Calculated properties

Sr2YReO6 double perovskite by r²SCAN → magnetic moment 0.00 μB per atom
ErTa2B6 [P6/mmm] by GGA-PBE → formation energy -0.74 eV per atom
Be1 Pa1 Si1 [P63/mmc, hexagonal] by r²SCAN → density 8.62 g/cm³, energy above competing phases -69 meV/atom, cohesive energy 5.41 eV/atom, states at Fermi level 0.79 per eV per atom
K2 P3 [Fddd, orthorhombic] by LAK → magnetic moment 0.00 μB per atom
Ag2 Ca2 Cu15 [R-3m, rhombohedral] by r²SCAN → magnetic moment 0.00 μB per atom
Gd1 N5 Zr4 [P4/nmm, tetragonal] by r²SCAN → bulk modulus 230 GPa
Cs1 Fr2 Te2 [R-3m, rhombohedral] by HSE → calculated least direct gap 2.13 eV
B2 Ba1 Hf1 O6 [R-3, rhombohedral] by r2SCANh → volume 13.0 Å³ per atom; vs lab value: B2 Ba1 Hf1 O6 (R3c): volume = 13.00 Å³/atom (295 K, diffraction)
As1 Mg2 N3 [Cmc21, orthorhombic] by r²SCAN → formation energy -0.66 eV per atom
Al1 K2 Na1 P2 [Ibam, orthorhombic] by GGA-PBE → formation energy -0.57 eV per atom
Ir1 Pt8 [R-3, rhombohedral], spin-restricted by r²SCAN → volume 15.2 Å³ per atom
pyrite-type MgO2, compare: mixture by LDA against the same mixture → energy in LDA above the mixture of its competing phases 94 meV per atom
Ca1 Mg9 O10 [Cmmm, orthorhombic] by r²SCAN → magnetic moment 0.00 μB per atom
Mg1 O4 W1 [F-43m, cubic] by GGA-PBE → volume 26.8 Å³ per atom; vs lab value: Mg1 O4 W1 (P2/c): volume = 10.98 Å³/atom (diffraction)
Ac2 S4 Sr1 [Cc, monoclinic] by r²SCAN → magnetic moment 0.00 μB per atom
Fe1 Na4 O4 [P-1, triclinic] by r²SCAN → magnetic moment 0.00 μB per atom